RPBE predicts that MgMn2Te3 (P-3m1) (constrained to the CdMn2Te3 lattice) has a largest spin moment on one atom of 4.221 μB.
r2SCAN meta-GGA predicts that LaScO3 (P3m1) has an electron effective mass of 1.02 m_e.
r2SCAN meta-GGA gives TaW (Pm-3m) a formation energy of -0.1 eV/atom.
Experiment gives unstrained MgO (rock-salt, Fm-3m) a band gap of 7.8 eV (approximate). GW (G0W0 from PBE) gives rock-salt MgO (+1.5% [111] uniaxial strain) a calculated band gap of 6.7 eV.
r2SCAN meta-GGA predicts that SnSi2 (Imma) (+4.5% shear strain between [100] and [001]) has a density of states within about 0.2 eV of the Fermi level of 0.109 states/eV per atom.
Experiment gives N4Si3 (amorphous) an electron mass of 0.5 m_e (film, approximate value). r2SCAN+D3(BJ) predicts that γ-N4Si3 has an electron effective mass of 0.38 m_e.
DFT (PBE) gives CuAu-ordered GaInSb2 (P-4m2) a volume of 33 Å³/atom.
DFT (PBEsol) predicts that CoNiO2 (R-3m) (-1.2% equibiaxial strain in (0001)) has a density of states within about 0.2 eV of the Fermi level of 0.549 states/eV per atom, a mean Fermi velocity of 1.599 10⁵ m/s, a spin polarisation near the Fermi level of -97.68 %, a largest spin moment on one atom of 2.271 μB, an energy relative to the unstrained cell of 1.080 meV/atom and a mean in-plane stress, positive in tension of -2.229 GPa.
DFT (PBEsol) predicts that CdO4SnZn (Pmma) (-1.5% [001] uniaxial strain) has an energy relative to the unstrained cell of 1.102 meV/atom and a uniaxial stress, positive in tension of -1.677 GPa.
DFT (PBEsol) gives LaLi4N4Nb (P2/m) a volume of 11 Å³/atom.
rVV10 predicts that Ga4S2SeTe (P3m1) has a lowest optical phonon at the zone centre (negative if imaginary) of 20.58 cm⁻¹.
In experiments on Sn2V (Fddd), the volume is 20.24 Å³/atom (diffraction). MACE-MPA-0 (machine-learned potential) gives Sn2V (P6_422) a volume of 20 Å³/atom.
rev-vdW-DF2 gives W2S3Se (P-3m1) an energy relative to the P3m1 order of 0.839 meV/atom.
DFT (PBEsol) gives a sheet of OPb (+1% in-plane biaxial strain) a mean distance to the nearest neighbour of 2.327 Å, a height between the outermost atoms of 2.365 Å, a shortest distance from O to its first shell of neighbours of 2.327 Å and a longest distance from O to its first shell of neighbours of 2.327 Å.
r2SCAN meta-GGA gives Zn6SeSTe4 (P3) an electron effective mass of 0.15 m_e.
DFT (PBEsol) gives GeSi3 (Cmcm) a transverse speed of sound in a polycrystal of 4.339 km/s and an elastic Debye temperature of 521.2 K.
PBE+D3(BJ) gives SnGeSSe3 (Pm) (+2.4% biaxial strain in the (001) plane, other dimensions held) a mean distance to the nearest neighbour of 2.610 Å, a shortest distance from Ge to its first shell of neighbours of 2.495 Å and a longest distance from Ge to its first shell of neighbours of 2.656 Å.
DFT (PBEsol) gives NbO4V (P2_1) (+3% [100] uniaxial strain) a density of states within about 0.4 eV of the Fermi level of 0.441 states/eV per atom, a spin polarisation near the Fermi level of 72.71 %, a largest spin moment on one atom of 1.630 μB, an energy relative to the unstrained cell of 5.301 meV/atom and a uniaxial stress, positive in tension of 5.544 GPa.
DFT (PBEsol) predicts that AgFSSr (P4/nmm) (-3.6% axial strain along [001] at fixed cross-section) has a lowest optical phonon at the zone centre (negative if imaginary) of 49.79 cm⁻¹.
DFT-LDA gives N8Si3Zr3 (R3) (constrained to the Ge3Si3N8 lattice) a mean distance to the nearest neighbour of 1.852 Å and a mean distance from the Zr site to its 4 nearest neighbours of 2.045 Å.
GFN1-xTB (tight binding) gives Si2GeSn (Pmm2) (+1.5% shear strain between [100] and [001]) an energy relative to the unstrained cell of 0.549 meV/atom and a shear stress of 0.476 GPa.
In the lab, GaSb (F-43m) shows a shear modulus of 35.4 GPa (zincblende, isotropic polycrystal average), a Young's modulus of 88 GPa (zincblende, isotropic polycrystal average), a C11 of 88.38 GPa (zinc blende, 300 K), a C12 of 40.4 GPa (cubic, 298 K) and a C44 of 43.22 GPa (single crystal, 300 K). r2SCAN meta-GGA gives zinc-blende GaSb a shear modulus (Hill average) of 31.86 GPa, a Young's modulus (Hill average) of 79.48 GPa, an elastic constant C11 of 83.68 GPa, an elastic constant C12 of 36.75 GPa and an elastic constant C44 of 39.11 GPa.
PET-MAD-S 1.6 (machine-learned potential) predicts that Ga2InN4Y (P2/m) has a volume of 11 Å³/atom.
DFT (PBE) predicts that C6Fe20W3 (Fm-3m) has a volume of 10 Å³/atom.